First-principles data

MoOsSe2Te2 [P2/m] by GGA-PBE => mass per unit volume 8.710 g/cc, nearest-neighbor distance averaged over all atoms 2.569 Å, lattice constant a 5.521 Å, unit cell dimension b 3.744 Å, c 6.458 Å, β (conventional cell) 93.00 degrees
Pb2SiGe3 [Cm] by GGA-PBEsol => mass per unit volume 6.596 g/cc, nearest-neighbor distance averaged over all atoms 2.524 Å, lattice constant a 14.17 Å, unit cell dimension b 4.269 Å, c 6.079 Å, β (conventional cell) 115.3 degrees
cubic barium fluoride, uniaxially strained by +1.6% along [111] by GGA-PBE => mass per unit volume 4.766 g/cc, longest Ba–neighbour distance in the first coordination sphere 2.733 Å, strain averaged over the two transverse directions -0.483 %; vs experiment: BaF2 (Fm-3m): density 4.89 g/cm³ (undoped)
MgBaSe₂O₇ [Ama2] by r²SCAN => mass per unit volume 4.973 g/cc, nearest-neighbor distance averaged over all atoms 1.850 Å, lattice constant a 5.341 Å, unit cell dimension b 14.91 Å, c 7.238 Å, average Se-site bond length (first coordination sphere) 1.815 Å
tantalum phosphide (TaP) [P6̄m2] by GGA-PBEsol => mass per unit volume 11.37 g/cc, nearest-neighbor distance averaged over all atoms 2.518 Å, lattice constant a 3.282 Å, c 3.317 Å, mean distance d_avg of the 6 nearest atoms from the Ta site 2.518 Å; vs experiment: TaP (I41md): density 11.1 g/cm³
Mg2ZrGeO6 [R3] by GGA-PBE => mass per unit volume 4.702 g/cc, nearest-neighbor distance averaged over all atoms 1.979 Å, lattice constant a 5.203 Å, c 13.94 Å, mean distance d_avg of the 6 nearest atoms from the Zr site 2.126 Å
Li5TaO5 [C2/m] by GGA-PBEsol => mass per unit volume 4.627 g/cc, nearest-neighbor distance averaged over all atoms 1.955 Å, lattice constant a 9.685 Å, unit cell dimension b 3.997 Å, c 5.786 Å, β (conventional cell) 108.6 degrees
Sb2CuSn [Fm-3m] by GGA-PBEsol => mass per unit volume 7.788 g/cc, nearest-neighbor distance averaged over all atoms 3.089 Å, lattice constant a 7.134 Å, mean distance d_avg of the 8 nearest atoms from the Sb site 3.089 Å
SnZrHf₂O₈ [C2/m] by GGA-PBEsol => mass per unit volume 8.952 g/cc, nearest-neighbor distance averaged over all atoms 2.169 Å, lattice constant a 11.94 Å, unit cell dimension b 3.543 Å, c 6.191 Å, β (conventional cell) 100.3 degrees
LiZn₄PBi₂ [P4/mmm] by GGA-PBEsol => mass per unit volume 5.620 g/cc, nearest-neighbor distance averaged over all atoms 2.616 Å, lattice constant a 4.272 Å, c 11.61 Å, mean distance d_avg of the 9 nearest atoms from the Zn site 2.827 Å
HfVO4 [P21], spins alternating (010) planes by GGA-PBEsol => mass per unit volume 8.041 g/cc, nearest-neighbor distance averaged over all atoms 1.969 Å
LaB₁₂Si [P4/mmm] by GGA-PBEsol => mass per unit volume 3.513 g/cc, nearest-neighbor distance averaged over all atoms 1.846 Å, lattice constant a 4.122 Å, c 8.253 Å, mean distance d_avg of the 24 nearest atoms from the La site 3.035 Å
ordered Mg₀.₂₅Zn₀.₇₅F₂ [Immm] by GGA-PBE => mass per unit volume 4.293 g/cc, nearest-neighbor distance averaged over all atoms 2.036 Å, lattice constant a 6.323 Å, unit cell dimension b 6.745 Å, c 6.756 Å, mean distance d_avg of the 6 nearest atoms from the Zn site 2.070 Å
TiPbSr₂O₆ [I4/m] by GGA-PBEsol => mass per unit volume 6.633 g/cc, nearest-neighbor distance averaged over all atoms 2.099 Å, lattice constant a 5.659 Å, c 8.227 Å, minimum Pb–neighbor distance d_min 2.150 Å
CaH12O6I2 [P321] by GGA-PBEsol => mass per unit volume 2.707 g/cc, nearest-neighbor distance averaged over all atoms 1.208 Å, lattice constant a 8.370 Å, c 4.064 Å, mean distance d_avg of the 6 nearest atoms from the I site 2.532 Å; vs experiment: density 2.55 g/cm³ (298 K), a = 8.4, c = 4.26 Å (J1_3 type)
ZnPbSSe [P3m1] by GGA-PBE => mass per unit volume 5.480 g/cc, nearest-neighbor distance averaged over all atoms 2.551 Å, lattice constant a 3.954 Å, c 8.587 Å, mean distance d_avg of the 6 nearest atoms from the Zn site 3.090 Å
VBe₁₂ [I4/mmm] by GGA-PBE => mass per unit volume 2.420 g/cc, nearest-neighbor distance averaged over all atoms 2.156 Å, lattice constant a 7.244 Å, c 4.159 Å, mean distance d_avg of the 20 nearest atoms from the V site 2.645 Å; vs experiment: density 2.367 g/cm³ (X-ray density), a = 7.278, c = 4.212 Å
WNbC [P4/nmm] by r²SCAN => mass per unit volume 12.18 g/cc, nearest-neighbor distance averaged over all atoms 2.099 Å, lattice constant a 3.214 Å, c 7.623 Å, average W-site bond length (first coordination sphere) 2.076 Å
wurtzite tin carbide [P6₃mc] by GGA-PBE => mass per unit volume 6.610 g/cc, nearest-neighbor distance averaged over all atoms 2.199 Å, lattice constant a 3.591 Å, c 5.880 Å, mean distance d_avg of the 4 nearest atoms from the Sn site 2.201 Å
TiZr₂HfO₈ [P2], ordered P2 structure with 25% unlike-atom pairs by r²SCAN => mass per unit volume 5.502 g/cc, nearest-neighbor distance averaged over all atoms 2.009 Å, lattice constant a 5.576 Å, unit cell dimension b 11.17 Å, c 5.900 Å, β (conventional cell) 118.1 degrees
GaAl₂InP₃Sb [P1] by r²SCAN => mass per unit volume 3.964 g/cc, nearest-neighbor distance averaged over all atoms 2.418 Å, lattice constant a 7.049 Å, unit cell dimension b 8.112 Å, c 8.124 Å, mean distance d_avg of the 4 nearest atoms from the P site 2.449 Å
FeAuTe₂ [P6̄m2], pressurized to 2 GPa by DFT-LDA => mass per unit volume 8.302 g/cc, nearest-neighbor distance averaged over all atoms 2.548 Å, average Fe-site bond length (first coordination sphere) 2.536 Å
MgZnAl4O8 [F-43m], +1.5% biaxial strain in the (001) plane by GGA-PBE => mass per unit volume 3.911 g/cc, nearest-neighbor distance averaged over all atoms 1.931 Å, shortest center-to-vertex distance in the O coordination polyhedron 1.921 Å, longest O–neighbour distance in the first coordination sphere 1.984 Å, strain perpendicular to the (001) plane -1.631 %
NiSi2 [Fm-3m], -3% uniaxial strain along [001] by GGA-PBEsol => mass per unit volume 4.905 g/cc, nearest-neighbor distance averaged over all atoms 2.330 Å, shortest center-to-vertex distance in the Si coordination polyhedron 2.330 Å, longest Si–neighbour distance in the first coordination sphere 2.330 Å, strain averaged over the two transverse directions 1.254 %; vs experiment: unstrained NiSi2 (Fm-3m): density 4.83 g/cm³